Calculated properties

- tetragonal H2Zr: PBEsol volume 8.9 Å³/atom [measured: volume = 9.13 Å³/atom (diffraction)]
- rhombohedral C2GeSi in R3m, no. 160, (0001) in-plane biaxial strain of +3%: GFN1-xTB (tight binding) volume 12.8 Å³/atom
- layered perovskite O4Sr2Ti: rigid-ion Morse (force field) volume 13.8 Å³/atom [measured: volume = 13.58 Å³/atom (diffraction)]
- cubic OZn in F-43m, no. 216, (001) in-plane biaxial strain of +1.2%: PET-OMat-S+D3(BJ) (machine-learned potential) volume 12.2 Å³/atom [measured: unstrained OZn (P63mc): volume = 11.90 Å³/atom (293 K, diffraction)]
- L10 CuNi in P4/mmm, no. 123: r2SCAN volume 10.9 Å³/atom
- trigonal IrMo in P-3m1, no. 164: PBE volume 15.2 Å³/atom [measured: IrMo (Pmma): volume = 14.64 Å³/atom (diffraction)]
- TaNb2CN2 in P-6m2: r2SCAN volume 11.0 Å³/atom
- rhombohedral BaCO3 in R3m, no. 160, under uniaxial strain of +3% in the [0001] direction: r2SCAN volume 15.2 Å³/atom [measured: unstrained BaCO3 (Pnma): volume = 15.19 Å³/atom (diffraction)]
- bct In, external pressure of 0.5 GPa: PBEsol volume 25.3 Å³/atom [measured: In (I4/mmm) at ambient pressure: volume = 25.49 Å³/atom (diffraction)]
- B1 CaSe: LDA volume 24.6 Å³/atom
- rhombohedral AuF6K in R-3m, no. 166: PBEsol volume 15.4 Å³/atom [measured: volume = 14.83 Å³/atom (diffraction)]
- α-cristobalite O2Si in P41212, no. 92, external pressure of 6 GPa: Vashishta (force field) (remark: doubtful: it relaxed to a cell whose proportions differ from the given one's by over 8%) volume 11.1 Å³/atom [measured: O2Si (P41212) at ambient pressure: volume = 14.27 Å³/atom (diffraction)]